First-principles data

Within LDA, Fe2Ni (space group Cmme) is found to have a volume per atom of 10.4 Å³ per atom. ordered Al0.625In0.125Ga0.25Sb0.25As0.75 (space group Pm) (+1% uniaxial strain along [010]) was studied in HSEsol, where its calculated VBM–CBM gap equals 1.38 eV. LuNbO4 (space group P2/c) was studied in r2SCAN, where its isotropic shear modulus μ (Hill approximation) equals 69.08 GPa, its Young's modulus (Voigt–Reuss–Hill average) equals 182.1 GPa, its isotropic Poisson ratio (VRH) equals 0.318, its longitudinal wave velocity of the polycrystalline aggregate equals 5.760 km/s and its polycrystalline shear wave velocity equals 2.976 km/s. AlPS4 (space group P-42c) was studied in HSE06@PBE, where its calculated lowest direct band-gap energy E_dir equals 3.912 eV. Within PET-OMAD-S+D3(BJ) (machine-learned potential), rock-salt GaN (space group Fm-3m) is found to have an E_form of -0.30 eV atom⁻¹. Experiment gives GaN (P63mc) a formation enthalpy of -100 kJ/mol, or -0.54 eV/atom. A two-dimensional structure of LaI2 (+3.2% biaxial strain in its plane) was studied in PBE+D3, where its electron work function equals 3.85 eV. CrNb3S6 (space group P6322) (+1% biaxial strain in the (10-10) plane) was studied in PBEsol, where its near-EF spin polarization equals 55.74 %, its largest atomic spin magnetic moment equals 2.512 μ_B and its average of the two in-plane principal stresses (tension taken as positive) equals 1.957 GPa. GeSi2 (space group I-4m2) (+1% uniaxial strain along [001]) was studied in PET-OMAD-S (machine-learned potential), where its total energy per atom referenced to zero strain equals 0.575 meV per atom and its uniaxial stress (+ tensile, − compressive) equals 0.909 GPa. Within LDA, Pb2TiSnO6 (space group I4/m) (+1% biaxial strain in the (110) plane) is found to have a length of lattice vector c of 8.093 Å, a D_calc of 8.940 g cm⁻³, an average nearest-neighbor distance of 2.088 Å, a smallest first-neighbour distance of oxygen of 1.929 Å, a maximum distance from O to its first-shell neighbors of 2.073 Å and a perpendicular strain ε⊥ along the (110) normal of -0.781 %. Within PBEsol, CaGa2H2 (space group P-3m1) (on the lattice of BaGa2H2) is found to have a density of states within about 0.2 eV of the Fermi energy of 0.058 states/eV per atom. C (space group Fd-3m) (-0.5% biaxial strain in the (001) plane) was studied in r2SCAN, where its conduction-band effective mass equals 0.38 m₀. Experiment gives unstrained C (diamond, Fd-3m) an electron mass of 0.386 m_e (single crystal, conductivity, time-resolved cyclotron resonance). PbIn (space group R-3m) was studied in PBE, where its volume per atom equals 29.9 Å³ per atom. Within PBEsol, CdMnS2 (space group Cm) is found to have a volume per atom of 22.8 Å³ per atom. ordered Mo0.75W0.25Se2 (space group Imm2) (+3.6% biaxial strain in the (010) plane) was studied in GFN1-xTB (tight binding), where its conduction-band effective mass equals 0.93 m₀. ordered Sc0.25Ga0.75N (space group P-6m2) (at 1.5 GPa) was studied in PBE, where its calculated VBM–CBM gap equals 0.97 eV. Within SevenNet-l3i5 (machine-learned potential), CdMnTe2 (space group Cm) (+3% uniaxial strain along [100]) is found to have a volume per atom of 34.4 Å³ per atom. Within MACE-MPA-0 (machine-learned potential), Mg2Zn3O5 (space group Cm) (+1.5% shear strain between [010] and [001]) is found to have a total energy per atom referenced to zero strain of 0.335 meV per atom and a shearing stress (τ) of 0.581 GPa. NbVCSi (space group P4/mmm) was studied in PBE, where its volume per atom equals 13.0 Å³ per atom. Within GFN1-xTB (tight binding), Rh (space group P63/mmc) (remark: without LO-TO splitting) is found to have a maximum zone-center phonon frequency (no LO-TO splitting) of 191 cm⁻¹. Ti5CN4 (space group I4/m) was studied in PBE, where its density of states within about 0.2 eV of the Fermi energy equals 0.398 states/eV per atom. Within PBE, NbCu (space group R-3m) is found to have a density of states within about 0.2 eV of the Fermi energy of 0.857 states/eV per atom and an average electron speed at the Fermi level of 5.354 10⁵ m/s. Hf5NbN6 (space group P2/m) was studied in PBEsol, where its E_form equals -1.87 eV atom⁻¹. dhcp Pd (space group P63/mmc) was studied in PBEsol, where its wavenumber of the lowest-lying optical phonon at the Brillouin zone centre (negative if imaginary) equals 56.22 cm⁻¹. Within PBE, ordered Na2Se0.25S0.75 (space group Pm-3m) (remark: doubtful) is found to have a hole effective mass (harmonic mean over directions) of 0.929 m₀.